| Compound | Symmetry | System | Theory | Remark | Result | observed |
|---|---|---|---|---|---|---|
| TiCo2Al | P4/mmm | -2.4% uniaxial strain along [001] | PBE | - | lowest ω<sub>opt</sub>(Γ) (< 0 if imaginary) 194.5 cm^-1 | - |
| fluorite MgF2 | Fm-3m | - | rSCAN | without LO-TO splitting | highest phonon wavenumber at q = 0 (without LO–TO splitting) 418 cm^-1 | MgF2 (P42/mnm): highest zone-centre phonon = 515 cm⁻¹ (polarized Raman scattering at room temperature) |
| CaCu2O2 | I41/amd | on the lattice of SrCu2O2 | PBE | - | mean distance to the closest neighbouring atom 1.996 angstrom; average nearest-neighbor distance at the 6-coordinate Ca site 2.655 angstrom | - |
| In2PAs | P3m1 | - | LDA | - | bulk modulus B<sub>0</sub> 62 GPa | - |
| Si<sub>7</sub>C<sub>6</sub>Ge | R3m, rhombohedral | at 2 GPa | GFN1-xTB (tight binding) | - | V/N 12.9 Å³/atom | - |
| Mo<sub>3</sub>WS<sub>8</sub> | Pmm2, orthorhombic | +2% equibiaxial strain in (010) | r²SCAN+rVV10 | - | CBM effective mass 0.59 mₑ | - |
| Cu<sub>2</sub>PbS<sub>2</sub> | I4/mmm, tetragonal | - | r2SCAN | doubtful | orientationally averaged effective hole mass (harmonic average) 0.429 mₑ; G<sub>Hill</sub> 23.85 GPa; aggregate Young's modulus Y (VRH) 64.98 GPa; polycrystalline Poisson's ratio ν (Hill average) 0.362; longitudinal sound velocity v<sub>l</sub> (polycrystalline) 3.865 km s⁻¹; aggregate shear-wave velocity V<sub>S</sub> 1.796 km s⁻¹ | - |
| CrAgSe<sub>2</sub> | R3m, rhombohedral | collinear AFM, moments changing sign from one (10-11) plane to the next | HSE03 | - | magnetic moment 0.00 μB per atom | CrAgSe2 (hexagonal delafossite-type, polar R3m): saturation moment per atom = 0.7 μB (single crystal, in a saturating field, pulsed-field magnetization) |
| hexagonal Ta<sub>2</sub>N | P-31m, trigonal | - | PW91 | - | electronic density of states near the Fermi level (within about 0.2 eV) 0.341 states/eV per atom | - |
| CoPt3Cu2 | P3m1 | -3% biaxial strain in the (11-20) plane | PET-OMat-S (machine-learned potential) | - | V/N 13.4 Å³/atom | - |
| CuYF<sub>2</sub>Cl<sub>2</sub> | P4mm, tetragonal | - | PBE+D3(BJ) | doubtful | formation energy -2.32 eV per atom | - |
| HfNb2CrC4 | R3m | - | PET-OMat-S (machine-learned potential) | - | lowest ω<sub>opt</sub>(Γ) (< 0 if imaginary) 101.4 cm^-1 | - |